First-principles data

At the hybrid DFT (HSE06) level, Heusler MnFe2Si (-0.75% uniaxial strain parallel to [001]) (remark: doubtful) shows a cell volume per atom of 13.5 Å^3/atom. When unstrained MnFe2Si (Fm-3m) is measured, the volume is 10.92 Å³/atom (diffraction).

According to DFT (PBEsol), ordered MgS0.4Se0.6 (space group Imm2) has a cell volume per atom of 24.7 Å^3/atom.

At the HSE06+D3(BJ) level, 1T-TaSe2 (+2% uniaxial strain parallel to [1-100]) shows a cell volume per atom of 20.5 Å^3/atom. Experiment gives unstrained TaSe2 (P63/mmc) a volume of 21.75 Å³/atom (diffraction).

At the PET-OMat-S+D3(BJ) (machine-learned potential) level, Se2 Te1 (space group C2) shows a cell volume per atom of 26.9 Å^3/atom.